Q: What does r2SCAN give for the (10-11) surface of SnGe (space group P63/mmc) (10.9 Å film, hydrogen-capped)?
A: The distance between the film's outermost nuclei other than H is 10.37 Å and the shortest distance between two atoms other than H is 2.440 Å.

Q: What does PBEsol give for a Zr-on-Hf substitution in CuPdHf2 (space group P4/mmm) (1/16 substitution)?
A: The density of states within about 0.4 eV of the Fermi level is 0.900 states/eV per atom.

Task: estimate the r2SCAN+D3(BJ) result for WMo4S10 (space group Cm).
Answer: volume 17.9 Å³/atom

Q: What does r2SCAN give for a Sn3Nb2(001) slab (space group Cmce) (film thickness 14.2 Å)?
A: The mean distance to the nearest neighbour is 2.811 Å, the distance between the film's outermost nuclei is 13.88 Å and the shortest distance between two atoms is 2.590 Å.

Q: What does HSE06 give for an Ir-on-Pt substitution in BiInPt2Ti2 (space group Fdd2) (1/8 substitution) (remark: doubtful)?
A: The net spin moment of the cell is 0.250 μB and the largest spin moment on one atom is 0.043 μB.

Q: What does AM05 give for ordered Sr0.5Ca0.5SO4 (space group P-3m1)?
A: The calculated widest gap near the Fermi level is 5.431 eV and the calculated gap between filled and empty levels is 5.431 eV.

Task: estimate the PET-OMat-S (machine-learned potential) result for a Co-on-Cu substitution in CuNi9Nb2 (space group P4/mmm) (1/4 substitution).
Answer: substitution energy 0.54 eV

Task: estimate the rev-vdW-DF2 result for a Fe-on-Mn substitution in orthorhombic Al6Mn (1/4 substitution).
Answer: density of states within about 0.4 eV of the Fermi level 0.306 states/eV per atom

Task: estimate the r2SCAN+D3(BJ)-ATM result for Hf5MoRu4 (space group P4/mmm).
Answer: density of states within about 0.2 eV of the Fermi level 0.430 states/eV per atom

Q: What does r2SCAN give for a neutral vacant As site (site 1 of 3) in ordered Ga0.8Al0.2As (space group I-4m2) (periodic cell with 50 atoms)?
A: The net spin moment of the cell is 1 μB and the largest spin moment on one atom is 0.132 μB.

Task: estimate the PBEsol result for CuSmO2 (space group R-3m).
Answer: density of states within about 0.2 eV of the Fermi level 1.393 states/eV per atom, mean Fermi velocity 0.644 10⁵ m/s, spin polarisation near the Fermi level 100 % and largest spin moment on one atom 5.058 μB

Q: What does r2SCAN+D3(BJ) give for neutral Ti on the Pt site (site 1 of 2) in Pt3TiTe8 (space group P-3m1) (relative to the pure elements, supercell of 36 atoms)?
A: The formation energy is -0.33 eV.

Task: estimate the r2SCAN result for a Si-on-Mn substitution in Heusler GaMnCo2 (1/8 substitution).
Answer: density of states within about 0.4 eV of the Fermi level 0.740 states/eV per atom, spin polarisation near the Fermi level 6.08 %, net spin moment of the cell 33.14 μB and largest spin moment on one atom 3.172 μB

Task: estimate the r2SCAN result for a neutral vacant Pd site (next to 12 Pd) in Pd7Co (space group Fm-3m) (periodic cell with 32 atoms).
Answer: mean outward shift of the defect site's first shell of neighbours -0.047 Å and largest shift of a host atom 0.047 Å

Q: What does r2SCAN+SOC give for a Zr-on-La substitution in BiLaTe (space group Pnma) (1/8 substitution)?
A: The calculated gap between filled and empty levels is 0.000 eV.

Q: What does r2SCAN+SOC give for the (11-20) surface of Y3Sc2 (space group R-3m) (3.4 Å film)?
A: The work function is 2.99 eV.

Task: estimate the r2SCAN result for Sr2LaTaO6 (space group C2/m).
Answer: volume 15.2 Å³/atom

Task: estimate the r2SCAN+D3(BJ) result for an Al3Cu8(100) slab (space group C2/m) (film thickness 11.9 Å) (remark: doubtful: it includes the strain energy of another functional's geometry).
Answer: surface energy 2.40 J/m2

Q: What does PET-OMat-S (machine-learned potential) give for Bi2Rh2Sr (space group P21/m)?
A: The formation energy is -0.40 eV/atom.

Q: What does HSE12s give for a Pd5Pt2(001) slab (space group C2/m) (film thickness 6.1 Å)?
A: The work function is 4.89 eV.

Q: What does PBEsol give for Cu10ZrSc (space group Pmmm)?
A: The density of states within about 0.4 eV of the Fermi level is 0.651 states/eV per atom.

Task: estimate the PBEsol result for a nickel metasilicate(001) slab (space group C2/c) (film thickness 7.3 Å) (remark: doubtful: the cells may differ in a second way, such as a distortion that only some of them made, so their differences needn't come from the stated change).
Answer: ionization potential 5.86 eV

Task: estimate the r2SCAN+SOC result for an Al2Ag2Sr(100) slab (space group I4/mmm) (film thickness 6.5 Å).
Answer: work function 3.38 eV

Task: estimate the r2SCAN result for ZnCr4C2P (space group P-6m2).
Answer: density of states within about 0.2 eV of the Fermi level 0.686 states/eV per atom

Q: What does PBEsol give for an ordered ZnS0.8Te0.2(100) slab (space group I-4) (film thickness 17.4 Å)?
A: The ionization potential is 5.72 eV.

Q: What does r2SCAN+SOC give for ordered ScPtGa1.5Al0.5 (space group Cm) (remark: doubtful: it includes the strain energy of another functional's geometry)?
A: The formation energy is -0.98 eV/atom.

Q: What does PBEsol give for ordered Mo0.75W0.25Pt (space group Fmm2)?
A: The volume is 14.9 Å³/atom.

Q: What does PBEsol give for Zr2Ta3C5 (space group I4/mmm)?
A: The lowest optical phonon at the zone centre (negative if imaginary) is 98.84 cm⁻¹.

Q: What does EAM (force field) give for NiPdCo4 (space group Amm2)?
A: The shear modulus (Hill average) is 56.35 GPa, the Young's modulus (Hill average) is 152.7 GPa, the Poisson's ratio (Hill average) is 0.354, the longitudinal speed of sound in a polycrystal is 5.161 km/s, the transverse speed of sound in a polycrystal is 2.450 km/s and the elastic Debye temperature is 360.3 K.

Q: What does EAM (force field) give for NiPd3Co3 (space group R3m)?
A: The elastic constant C44 is 50.50 GPa, the Poisson's ratio (Hill average) is 0.352, the longitudinal speed of sound in a polycrystal is 4.960 km/s, the transverse speed of sound in a polycrystal is 2.368 km/s and the elastic Debye temperature is 337.7 K.

Q: What does r2SCAN give for a (110)-oriented film of GaCuIrV (thickness ≈ 10 Å)?
A: The density of states within about 0.2 eV of the Fermi level is 0.370 states/eV per atom, the spin polarisation near the Fermi level is -14.05 % and the largest spin moment on one atom is 1.770 μB.

Measurements on undoped SrTiO3 (perovskite, I4/mcm) find a band gap of 3.22 eV (single crystal, 8 K, photoluminescence).
Task: estimate the SOGGA result for a Si-on-O substitution (4-fold site) in antiferrodistortive strontium titanate (1/24 substitution) (remark: doubtful).
Answer: calculated widest gap near the Fermi level 1.039 eV